{"formula": "Co3 Pd5", "sg": "P4/mmm, tetragonal", "case": "+3% (001) biaxial strain", "xc": "MEAM (force field)", "atomic volume [Å^3/atom]": 14}
{"formula": "double perovskite Ba2FeMoO6", "xc": "MACE-MPA-0 (machine-learned potential)", "atomic volume [Å^3/atom]": 14, "expt.": "volume = 13.13 Å³/atom (diffraction)"}